Computed values

AgSnY [No. 186] was studied in vdW-DF-cx (remark: doubtful: it includes the strain energy of another functional's geometry), where its formation energy equals -0.7 eV/atom.
Within PET-OMAD-S (machine-learned potential), Cd2S2SeTeZn2 [No. 113] (periodic 2/2 multilayer) is found to have a bulk modulus of 57 GPa.
Cd2SSe2TeZn2 [No. 160] (periodic 1/1 multilayer) was studied in DFT (LDA) (remark: doubtful: the gap is so narrow that the bands may be inverted), where its hole mass (harmonic mean over directions) equals 0.147 m_e.
AlAg [Pmma] (1 + 1 superlattice) was studied in DFT-PBEsol, where its volume equals 16 Å³/atom. As measured, AlAg (R-3m) has a volume of 17.18 Å³/atom (diffraction).
Within DFT-PBEsol, Th2SiGeTe2 [P4/nmm] (2 + 2 superlattice) (remark: doubtful: the k-mesh, or the interpolation on it, may be too coarse) is found to have a density of states within about 0.4 eV of the Fermi level of 0.280 states/eV per atom.
Within DFT-PBE, BaO6SnSrZr [No. 99] (periodic 1/1 multilayer) (remark: doubtful: it includes the strain energy of another functional's geometry) is found to have a formation energy of -2.7 eV/atom.
Within DFT-PBE, Co2FeMn [No. 123] (remark: doubtful: it includes the strain energy of another functional's geometry) is found to have a formation energy of 0.1 eV/atom.
PbSn [No. 123] (periodic 3/3 multilayer) was studied in PET-OMat-S (machine-learned potential), where its volume equals 30 Å³/atom.
Within rev-vdW-DF2, a nanosheet of Cl2Co (untwisted bilayer, Cl over a subsurface Cl site of the other layer) is found to have a net magnetic moment of 1.0 μB/atom.
ordered PtGe0.25Si0.75 [No. 6] was studied in MACE-MPA-0 (machine-learned potential), where its volume equals 16 Å³/atom.
Within SevenNet-0+D3(BJ) (machine-learned potential), KLaHf2O6 [Pmm2] is found to have a bulk modulus of 152 GPa.
Cl4Zr [No. 13] was studied in PBE+D3(BJ), where its volume equals 28 Å³/atom. Measurements on Cl4Zr (P2/c) find a volume of 27.82 Å³/atom (diffraction).